Calculated properties

At the PET-OMat-S (machine-learned potential) level, V_Mn⁰ (site 2 of 2) in orthorhombic Cs2Mn3Te4 (Ibam) (36-atom supercell, referenced to the pure elements) (remark: not the ground state) shows a defect formation energy of 0.39 eV.
According to r2SCAN+rVV10, the (010) surface of CrRh2 (Cmcm) (20.5 Å film) has a calculated band gap of 0.00 eV.
At the N12 level, hexagonal Ca3WN3(0001) surface (P63/m) (5.0 Å thick film) shows a density of states within about 0.2 eV of the Fermi level of 0.676 states/eV per atom.
According to r²SCAN, the (110) surface of BaSrIn (F-43m) (14.4 Å film) has a calculated band gap of 0.00 eV.
According to LDA, monoclinic Y2Co2In (C2/c) (remark: doubtful: it includes the strain energy of another functional's geometry) has an energy of formation of -0.27 eV/atom.
According to PBEsol, V_In⁰ in hexagonal Y6FeIn2 (P-62m) (27-atom supercell, referenced to the pure elements) has a defect formation energy of 2.10 eV.
According to optB86b-vdW, monoclinic Sr3Ag11 (C2/m) has a density of states within about 0.4 eV of the Fermi level of 0.337 states/eV per atom.
According to HSE06, trigonal LaYGa2Al2(11-20) surface (P-3m1) (8.6 Å thick film) has a calculated band gap of 0.00 eV.
According to HSE06, rhombohedral BaReF6(11-20) surface (R-3m) (3.7 Å thick film) has an electron affinity of 2.73 eV.
According to SevenNet-l3i5 (machine-learned potential), Pt_Ti in CdI2-type TiTe2 (sublattice concentration 1/9) (remark: doubtful: it includes the strain energy of another functional's geometry) has a substitution energy of 1.42 eV.
According to PBEsol, Mo_V in cubic VRuCoGa (F-43m) (sublattice concentration 1/8) has a density of states within about 0.4 eV of the Fermi level of 0.862 states/eV per atom, a spin polarisation near the Fermi level of 48.00 %, a net spin moment of the cell of 8.592 μB and a largest spin moment on one atom of 0.949 μB.
At the HSE06 level, 4H-SiC shows a calculated widest gap near the Fermi level of 3.167 eV and a calculated gap between filled and empty levels of 3.167 eV. Experiment gives it a band gap of 3.26 eV (4H, indirect).
According to PBEsol, tetragonal Zr4PtGa(101) surface (P4/mcc) (6.3 Å thick film) has a surface energy of 1.89 J/m2.
At the HSE06 level, rhombohedral Ag2PbMnCl6 (R-3) shows a lattice constant a of 6.846 Å, a lattice constant c of 19.71 Å, a density of 4.300 g/cm³, a mean distance to the nearest neighbour of 2.608 Å and a mean distance from Ag to its 6 nearest neighbours of 2.843 Å.
According to r²SCAN, V_W⁰ in cubic ordered TaW0.5Mo0.5 (Fm-3m) (32-atom supercell, referenced to the pure elements) has a defect formation energy of 3.36 eV.
At the r2SCAN+rVV10 level, Ag_Se (site 1 of 2) in ε-InSe (sublattice concentration 1/16) (remark: doubtful: the moment doesn't fit the electron count, so bands are partly filled on this k-mesh) shows a calculated widest gap near the Fermi level of 0.628 eV and a calculated gap between filled and empty levels of 0.000 eV. Experiment gives undoped InSe (P-6m2) a band gap of 1.31 eV (4 K, near-band-edge photoluminescence peak).
At the r²SCAN level, tetragonal La2Pt3SnSi4 (P-4m2) shows a density of states within about 0.4 eV of the Fermi level of 0.280 states/eV per atom.
According to r²SCAN, Li2O (P42/mnm) has an energy of formation of -1.91 eV/atom. In the lab, Li2O (fluorite type, Fm-3m) shows a formation enthalpy of -142.4 kcal/mol (298 K).
According to PBEsol, monoclinic CuMnBiSe3(010) surface (P21/m) (5.9 Å thick film) (remark: not the ground state) has an ionization energy of 4.39 eV.
At the r²SCAN level, Ge substituting for P (next to 4 N) in P4N6O (Pnnm) (1 in 16) (remark: doubtful) shows a substitution energy of 3.59 eV.
At the r2SCAN+SOC level, V_Au⁰ (5-fold site) in tetragonal Ba2Au3InGa4 (P-4m2) (30 atoms per supercell) shows a density of states within about 0.4 eV of the Fermi level of 0.473 states/eV per atom.
According to HSE06, Sn_Zn (6-fold site) in ordered inverse spinel Zn2TiO4 (sublattice concentration 1/8) (remark: doubtful: a hybrid seldom loses a moment, so this one has probably kept a false state from its start) has a calculated widest gap near the Fermi level of 2.424 eV, a calculated gap between filled and empty levels of 0.926 eV, a net spin moment of the cell of 0.000 μB and a largest spin moment on one atom of 0.874 μB. In the lab, undoped Zn2TiO4 (cubic inverse spinel, Fd-3m) shows an optical gap of 3.44 eV (direct Tauc plot, phase assigned within multiphase powder, diffuse reflectance Tauc plot).
At the r²SCAN level, Y_Ga⁰ (8-fold site) in tetragonal YRh4NiGa2 (P4/mmm) (32 atoms per supercell) shows a mean outward shift of the defect site's first shell of neighbours of 0.104 Å and a largest shift of a host atom of 0.110 Å.
According to r²SCAN, tetragonal CaRh2Si2(100) surface (I4/mmm) (8.1 Å thick film) has a calculated band gap of 0.00 eV.